r²SCAN predicts that In2AlSc3N6 (P31m) (remark: without LO-TO splitting) has a highest zone-center phonon frequency of 658 cm-1.
r²SCAN predicts that Zr2SiGeO8 (Imm2) has a volume of 11 Å³/atom.
GGA-PBEsol gives Y2AlInN4 (R3m) a formation energy of -1.1 eV/atom.
GGA-PBEsol gives Al3P2As (P3m1) (uniaxial [0001] strain of -2.4%) a computed band gap of 1.2 eV.
AM05 gives TiZrBa2O6 (Pmm2) (-2.25% biaxial strain parallel to (001)) a computed band gap of 2.3 eV. When unstrained TiZrBa2O6 (alloy, Pm-3m) is measured, the band gap is 3.3 eV (diffuse reflectance).
GGA-PBEsol predicts that ScInN2 (P-4m2) (-0.5% biaxial strain parallel to (001)) has a static dielectric constant of 12.
PBE+U predicts that TlVOF3 (P21) has a net magnetic moment of 0.2 μB/atom.
PET-OMat-S (machine-learned potential) predicts that TiHfC2 (P63mc) (remark: without LO-TO splitting) has a highest zone-center phonon frequency of 695 cm-1.
GGA-PBEsol predicts that hcp copper (+1.2% biaxial strain parallel to (11-20)) has a lowest optical phonon at the zone centre (negative if imaginary) of 101.5 cm⁻¹.
optB88-vdW predicts that CdMgTe2 (R3m) has a hole mass (harmonic mean over directions) of 0.365 m_e.
PBE+D3(BJ) predicts that ZnSn3O4 (P4mm) (at 1.5 GPa) has a change in volume of -4.563 %.
PET-OMat-S (machine-learned potential) predicts that TiIn2MgS6 (R3) has an elastic constant C44 of 20.05 GPa.
PET-OMat-S (machine-learned potential) gives NbZrH4 (R-3m) an elastic constant C44 of 31.61 GPa.
GGA-PBEsol predicts that Hg3S2Se (P31m) has a density of 7.732 g/cm³, a mean distance to the nearest neighbour of 2.566 Å, a lattice constant a of 7.315 Å, a lattice constant c of 6.904 Å and a mean distance from the Hg site to its 4 nearest neighbours of 2.588 Å.
GGA-PBE gives Mo2NbHf2C5 (I4/mmm) (lattice parameters set to Ta2NbMo2C5 values) a density of states within about 0.2 eV of the Fermi level of 0.378 states/eV per atom.
rVV10 gives an ultrathin sheet of In4SSe5 an electron affinity of 5.8 eV.
rev-vdW-DF2 predicts that β-tin(II) sulfide (Cmcm) (remark: doubtful) has a hole mass (harmonic mean over directions) of 0.133 m_e. Measurements on SnS (orthorhombic, Pnma) find a hole mass of 0.95 m_e (density-of-states).
DFT-LDA gives TiNb (Cmmm) a density of states at the Fermi level of 1.627 states/eV per atom and a mean Fermi velocity of 3.793 10⁵ m/s.
GGA-PBEsol predicts that ZnCu2O4 (I41/a) has a formation energy of -0.7 eV/atom.
GGA-PBEsol gives TiMo (Pm-3m) a density of states within about 0.2 eV of the Fermi level of 1.691 states/eV per atom and a mean Fermi velocity of 4.262 10⁵ m/s.
GGA-PBE gives CrFe3O6 (R3) a formation energy of -1.4 eV/atom.
EAM (force field) predicts that Ni5Fe2 (R-3m) has a lowest optical phonon at the zone centre (negative if imaginary) of 58.09 cm⁻¹.
r2SCAN+D3(BJ) predicts that Al4Se3S (P3m1) has a computed band gap of 1.6 eV.
GGA-PBEsol gives LaLuO3 (P3m1) a lowest optical phonon at the zone centre (negative if imaginary) of 100.0 cm⁻¹ and a mean electronic relative permittivity of 4.604.
vdW-DF-C09 predicts that CuCo7 (C2/m) (+1% [001] uniaxial strain, lateral dimensions fixed) has a computed band gap of 0.0 eV.
GFN1-xTB (tight binding) gives SnGe2 (P3m1) an elastic constant C44 of 22.74 GPa.
HSE06@PBE gives HfZrO4 (P21/c) a computed smallest direct gap of 5.703 eV.
PBE+D4 predicts that AlGa3PAs3 (R3m) (-1% biaxial strain parallel to (0001)) has a hole mass (harmonic mean over directions) of 0.148 m_e.
mBJ gives YScAlN3 (Imm2) (+2.4% biaxial strain in the (001) plane) (remark: doubtful) a mean electron effective mass of 0.43 m_e.
r²SCAN predicts that AuInO2 (R-3m) (-2% uniaxial strain along [11-20]) has a lattice constant a of 3.324 Å, a lattice constant c of 18.66 Å, a density of 9.721 g/cm³, a mean distance to the nearest neighbour of 2.083 Å, a shortest distance from In to its first shell of neighbours of 2.173 Å and a longest distance from In to its first shell of neighbours of 2.193 Å.
PBE+U gives Ca4ZrCr3O12 (Cmmm) a lattice constant a of 7.753 Å, a lattice constant b of 15.43 Å and a lattice constant c of 3.996 Å.
rigid-ion Morse (force field) gives Zn4MgO5 (R3m) (remark: without LO-TO splitting) a highest zone-center phonon frequency of 698 cm-1.